First-principles data

SevenNet-0 (machine-learned potential) run on CuTaW2 in P4mm, no. 99 finished: Hill shear modulus = 30.07 GPa, isotropic Young's modulus in the Voigt–Reuss–Hill (VRH) scheme = 86.36 GPa, C11 = 258.4 GPa, C12 = 236.3 GPa, C13 = 204.5 GPa, C33 = 233.2 GPa
PET-OMAD-S (machine-learned potential) run on Ba in Fm-3m, no. 225 finished: Hill shear modulus = 5.06 GPa, isotropic Young's modulus in the Voigt–Reuss–Hill (VRH) scheme = 12.12 GPa, C11 = 9.10 GPa, C12 = 5.49 GPa, C44 = 9.76 GPa, ν_H = 0.198 [expt.: Ba (A2, Im-3m): shear modulus 4.86 GPa (298 K), Poisson's ratio 0.28 (298 K); Ba (bcc, Im-3m): Young's modulus 13 GPa]
DFT-PBEsol run on ordered Mg0.5Cd0.5Se in P3m1, no. 156 finished: Hill shear modulus = 14.60 GPa, isotropic Young's modulus in the Voigt–Reuss–Hill (VRH) scheme = 39.89 GPa, C11 = 70.86 GPa, C12 = 42.82 GPa, C13 = 36.39 GPa
PET-OMat-S (machine-learned potential) run on D022 TaGa3, at the lattice parameters of TaAl3 finished: Hill shear modulus = 78.24 GPa, isotropic Young's modulus in the Voigt–Reuss–Hill (VRH) scheme = 194.6 GPa, C11 = 205.5 GPa, C12 = 84.96 GPa, C13 = 73.62 GPa, C33 = 267.9 GPa
DFT-PBEsol run on ordered ScAs0.5P0.5 in P4/mmm, no. 123 finished: Hill shear modulus = 61.68 GPa, isotropic Young's modulus in the Voigt–Reuss–Hill (VRH) scheme = 153.1 GPa, highest zone-center phonon frequency of the computed cell = 294.6 cm-1, mixing energy relative to ScAs and ScP in the Fm-3m structure = 12.12 meV per atom, ν_H = 0.241, aggregate compressional wave velocity V_P = 6.489 km/s
PET-OMAD-S (machine-learned potential) run on Li3Cu in Pm-3m, no. 221 finished: Hill shear modulus = 11.89 GPa, isotropic Young's modulus in the Voigt–Reuss–Hill (VRH) scheme = 31.11 GPa, highest zone-center phonon frequency of the computed cell = 425.0 cm-1, ΔE_mix vs. Fm-3m Li and Fm-3m Cu = 66.58 meV per atom, ν_H = 0.307, aggregate compressional wave velocity V_P = 4.265 km/s
DFT-PBEsol run on ScAl2N3 in P3m1, no. 156, +3% uniaxial strain parallel to [0001] finished: Hill shear modulus = 55.54 GPa, isotropic Young's modulus in the Voigt–Reuss–Hill (VRH) scheme = 149.5 GPa, C11 = 305.8 GPa, C12 = 109.0 GPa, C13 = 69.26 GPa
DFT-PBEsol run on K4Br3F in Pm-3m, no. 221 finished: Hill shear modulus = 9.11 GPa, isotropic Young's modulus in the Voigt–Reuss–Hill (VRH) scheme = 23.16 GPa, highest zone-center phonon frequency of the computed cell = 153.3 cm-1, ν_H = 0.271, aggregate compressional wave velocity V_P = 3.300 km/s, S-wave velocity of the polycrystalline material = 1.850 km/s
DFT-PBEsol run on ordered Ga0.5Al0.5N in P4/mmm, no. 123, -0.75% uniaxial strain parallel to [110] finished: Hill shear modulus = 185.1 GPa, isotropic Young's modulus in the Voigt–Reuss–Hill (VRH) scheme = 446.0 GPa, elastic strain energy = 0.518 meV per atom, uniaxial normal stress (compression negative) = -2.258 GPa, ν_H = 0.205
DFT-PBEsol run on zinc-blende InSb in F-43m finished: Hill shear modulus = 19.81 GPa, isotropic Young's modulus in the Voigt–Reuss–Hill (VRH) scheme = 51.44 GPa, C11 = 60.27 GPa, C12 = 33.73 GPa, C44 = 25.91 GPa, highest zone-center phonon frequency of the computed cell = 171.2 cm-1 [expt.: shear modulus 22.1 GPa (isotropic average of measured elastic constants), Young's modulus 61.9 GPa (zincblende, isotropic polycrystal average), C11 66.69 GPa (300 K, ultrasound), C12 36.45 GPa (300 K, ultrasound), C44 30.2 GPa (cubic ZnS structure)]
PET-OMAD-S (machine-learned potential) run on HgZn2Se2Te in P3m1, no. 156 finished: Hill shear modulus = 20.00 GPa, isotropic Young's modulus in the Voigt–Reuss–Hill (VRH) scheme = 53.24 GPa, C11 = 82.43 GPa, C12 = 37.64 GPa, C13 = 34.48 GPa, C33 = 95.72 GPa
DFT-PBEsol run on Sc2InN3 in I4/mmm, no. 139 finished: Hill shear modulus = 132.4 GPa, isotropic Young's modulus in the Voigt–Reuss–Hill (VRH) scheme = 325.3 GPa, C11 = 400.9 GPa, C12 = 84.38 GPa, C13 = 122.9 GPa
PET-OMAD-S (machine-learned potential) run on ordered Zr0.75Ti0.25NiSn in P-43m, no. 215 finished: Hill shear modulus = 69.55 GPa, isotropic Young's modulus in the Voigt–Reuss–Hill (VRH) scheme = 176.3 GPa, highest zone-center phonon frequency of the computed cell = 244.9 cm-1, mixing energy relative to TiNiSn and ZrNiSn in the F-43m structure = 10.87 meV per atom, ν_H = 0.268, aggregate compressional wave velocity V_P = 5.292 km/s
PET-OMAD-S (machine-learned potential) run on rock salt ScBi finished: Hill shear modulus = 35.04 GPa, isotropic Young's modulus in the Voigt–Reuss–Hill (VRH) scheme = 87.70 GPa, C11 = 146.4 GPa, C12 = 15.00 GPa, C44 = 22.37 GPa, ν_H = 0.251
DFT-PBEsol run on ordered In0.5Ga0.5N in P-4m2, no. 115, biaxial ε_∥ = -1%, (110) plane finished: Hill shear modulus = 72.62 GPa, isotropic Young's modulus in the Voigt–Reuss–Hill (VRH) scheme = 189.8 GPa, elastic strain energy = 1.640 meV per atom, avg. in-plane stress (+ = tension) = -1.946 GPa, ν_H = 0.307
DFT (r2SCAN) run on Cs2PtI6 in Fm-3m finished: Hill shear modulus = 5.79 GPa, isotropic Young's modulus in the Voigt–Reuss–Hill (VRH) scheme = 14.64 GPa, C11 = 15.54 GPa, C12 = 7.74 GPa, C44 = 7.55 GPa
PET-OMAD-S (machine-learned potential) run on hawleyite (CdS) finished: Hill shear modulus = 16.58 GPa, isotropic Young's modulus in the Voigt–Reuss–Hill (VRH) scheme = 45.54 GPa, C11 = 72.17 GPa, C12 = 53.96 GPa, C44 = 24.74 GPa, ν_H = 0.374 [expt.: CdS (P63mc): Poisson's ratio 0.38; CdS (hexagonal, P63mc): shear modulus 15 GPa (293 K, polycrystal average from single-crystal data), Young's modulus 42 GPa (polycrystal, 293 K)]
GFN1-xTB (tight binding) run on ordered GaP0.5As0.5 in R-3m, no. 166 finished: Hill shear modulus = 29.12 GPa, isotropic Young's modulus in the Voigt–Reuss–Hill (VRH) scheme = 77.28 GPa, C11 = 112.6 GPa, C12 = 53.99 GPa, C13 = 57.87 GPa, C33 = 104.8 GPa
DFT-PBEsol run on AlBN2 in R3m, no. 160, biaxial ε_∥ = -3%, (11-20) plane finished: Hill shear modulus = 136.7 GPa, isotropic Young's modulus in the Voigt–Reuss–Hill (VRH) scheme = 354.4 GPa, elastic strain energy = 28.04 meV per atom, avg. in-plane stress (+ = tension) = -18.76 GPa, ν_H = 0.296
MACE-MPA-0 (machine-learned potential) run on AlRu in P63/mmc, no. 194, at the lattice parameters of AlCu finished: Hill shear modulus = 81.35 GPa, isotropic Young's modulus in the Voigt–Reuss–Hill (VRH) scheme = 218.2 GPa, C11 = 375.0 GPa, C12 = 193.3 GPa, C13 = 149.0 GPa, C33 = 338.2 GPa [expt.: unstrained AlRu (Pm-3m): shear modulus 106 GPa (polycrystal, experimental column of Table 8); unstrained AlRu (B2, Pm-3m): Young's modulus 267 GPa]
PET-OMAD-S (machine-learned potential) run on LiPtIn2 in Fm-3m, no. 225 finished: Hill shear modulus = 27.57 GPa, isotropic Young's modulus in the Voigt–Reuss–Hill (VRH) scheme = 75.36 GPa, C11 = 105.6 GPa, C12 = 88.54 GPa, C44 = 57.12 GPa, ν_H = 0.367
DFT-PBEsol run on Sn3Se2Te in P-3m1 finished: Hill shear modulus = 30.62 GPa, isotropic Young's modulus in the Voigt–Reuss–Hill (VRH) scheme = 76.96 GPa, C11 = 92.43 GPa, C12 = 26.44 GPa, C13 = 40.57 GPa, C33 = 74.65 GPa
PBE+D3(BJ) run on 2H-SnS2 in P-3m1, -0.5% biaxial strain in the (0001) plane finished: Hill shear modulus = 23.28 GPa, isotropic Young's modulus in the Voigt–Reuss–Hill (VRH) scheme = 57.63 GPa, C11 = 130.2 GPa, C12 = 34.31 GPa, C13 = 13.88 GPa
PET-OMAD-S (machine-learned potential) run on AgAl3 in P-6m2, no. 187 finished: Hill shear modulus = 24.85 GPa, isotropic Young's modulus in the Voigt–Reuss–Hill (VRH) scheme = 68.40 GPa, C11 = 126.7 GPa, C12 = 72.61 GPa, C13 = 74.02 GPa, C33 = 137.1 GPa
MACE-MPA-0 (machine-learned potential) run on TiNbRu2 in P4/mmm, no. 123 finished: Hill shear modulus = 72.50 GPa, isotropic Young's modulus in the Voigt–Reuss–Hill (VRH) scheme = 196.1 GPa, C11 = 363.5 GPa, C12 = 119.2 GPa, C13 = 175.2 GPa, C33 = 326.3 GPa
PET-OMat-S (machine-learned potential) run on ordered Ta1.5Nb0.5C in P3m1, no. 156 finished: Hill shear modulus = 107.2 GPa, isotropic Young's modulus in the Voigt–Reuss–Hill (VRH) scheme = 277.8 GPa, C11 = 412.9 GPa, C12 = 116.0 GPa, C13 = 136.8 GPa, C33 = 435.3 GPa
PET-OMat-S (machine-learned potential) run on TaVC2 in P-6m2, no. 187 finished: Hill shear modulus = 75.26 GPa, isotropic Young's modulus in the Voigt–Reuss–Hill (VRH) scheme = 203.7 GPa, C11 = 311.8 GPa, C12 = 264.9 GPa, C13 = 87.44 GPa, C33 = 581.5 GPa
DFT-PBEsol run on MgCN2 in R-3m, no. 166 finished: Hill shear modulus = 25.49 GPa, isotropic Young's modulus in the Voigt–Reuss–Hill (VRH) scheme = 70.69 GPa, C11 = 148.6 GPa, C12 = 46.17 GPa, C13 = 61.57 GPa
DFT-PBEsol run on ordered Zn0.25Hg0.75S in P-43m, no. 215 finished: Hill shear modulus = 18.85 GPa, isotropic Young's modulus in the Voigt–Reuss–Hill (VRH) scheme = 51.52 GPa, highest zone-center phonon frequency of the computed cell = 291.6 cm-1, mixing energy relative to ZnS and HgS in the F-43m structure = 11.91 meV per atom, ν_H = 0.367, aggregate compressional wave velocity V_P = 3.586 km/s
GFN1-xTB (tight binding) run on InB3P4 in I-42m finished: Hill shear modulus = 62.48 GPa, isotropic Young's modulus in the Voigt–Reuss–Hill (VRH) scheme = 159.8 GPa, C11 = 184.7 GPa, C12 = 87.71 GPa, C13 = 86.60 GPa, C33 = 190.4 GPa
PET-OMAD-S (machine-learned potential) run on PdAs2 in Pa-3 finished: Hill shear modulus = 55.04 GPa, isotropic Young's modulus in the Voigt–Reuss–Hill (VRH) scheme = 143.1 GPa, C11 = 214.9 GPa, C12 = 71.16 GPa, C44 = 45.99 GPa, ν_H = 0.300
DFT-PBEsol run on Sr2Sn in Pnma finished: Hill shear modulus = 14.71 GPa, isotropic Young's modulus in the Voigt–Reuss–Hill (VRH) scheme = 36.99 GPa, ν_H = 0.258, aggregate compressional wave velocity V_P = 3.184 km/s, S-wave velocity of the polycrystalline material = 1.819 km/s, Debye temperature (elastic) = 181.3 K